First-principles data

| compound | symmetry | system | theory | remark | result | observed |
|---|---|---|---|---|---|---|
| CuGaSiO4 | Cc | +3% biaxial strain in the (001) plane, other dimensions held | PBE | - | average electron effective mass 1.26 m_e | - |
| Li2N2S3O3 | C2 | +2% uniaxial strain along [100] | r2SCAN | doubtful | direction-averaged hole mass m$_h$ (harmonic mean) 2.137 m_e | - |
| ZrWN$_2$ | P3m1 | - | PBE | - | average DOS within approximately ±0.4 eV of the Fermi level 0.369 states/eV per atom | - |
| PtZnSeTe | P4/mmm | - | optB88-vdW | - | average DOS within approximately ±0.2 eV of the Fermi level 0.354 states/eV per atom; ⟨v$_F$⟩ 9.502 10⁵ m/s | - |
| gallium(III) nitride (GaN) | - | - | GFN1-xTB (tight binding) | - | elastic tensor component C$_{44}$ 42.45 GPa; Poisson's ratio from the Hill-averaged bulk and shear moduli 0.269; theoretical Vickers hardness (H$_v$, empirical model) 7.985 GPa; polycrystalline longitudinal elastic wave velocity v$_l$ 5.588 km s⁻¹; polycrystalline transverse sound velocity 3.140 km s⁻¹; Debye temperature from elastic wave velocities 442.8 K | C44 105 GPa (single crystal, 300 K), Poisson's ratio 0.18 (single crystal, 298 K), Vickers hardness 12 GPa (295 K), longitudinal speed of sound 8 km/s (wurtzite), transverse speed of sound 4.444 km/s (single crystal, average of measured single-crystal elastic constants), Debye temperature 600 K (wurtzite) |
| Ba$_3$V$_2$O$_7$ | I4/mmm | - | HSE06 | - | total magnetic moment per atom 0.2 μB per atom | - |
| ZrVSe$_2$Te$_2$ | - | ultrathin sheet | LDA | - | average DOS within approximately ±0.2 eV of the Fermi level 0.680 states/eV per atom; spin polarization ratio near the Fermi energy 30.44 % | - |
| Ti$_2$TaVGe$_2$Si$_6$ | C2 | ε_[010] = -2%, uniaxial | PBEsol | - | lattice parameter a 8.576 angstrom; lattice parameter b 8.068 angstrom; c 4.773 angstrom; theoretical density 6.450 g/cm3; avg. NN distance r$_{NN}$ 2.525 angstrom; shortest bond length from Si to its first coordination sphere 2.494 angstrom | - |
| hexagonal lanthana | P$\bar{3}$m1 | - | PBE+D3(BJ)-ATM | without LO-TO splitting | highest Γ-point phonon frequency 434 cm⁻¹ | highest zone-centre phonon 408 cm⁻¹ (single crystal, Raman spectroscopy) |
| TiMoAl$_6$ | Cmmm | - | PET-MAD-S 1.6 (machine-learned potential) | - | formation energy from the elements -0.4 eV per atom | - |
| trigonal PtSe4V | P-3m1 | - | PBEsol | - | total magnetic moment per atom 0.2 μB per atom | - |
| Ga$_4$Al$_2$P$_5$Sb | Cm | under biaxial strain of +1.6% in the (010) plane | MACE-MPA-0 (machine-learned potential) | - | elastic strain energy 5.266 meV atom⁻¹; mean biaxial stress (tension positive) 2.349 GPa | - |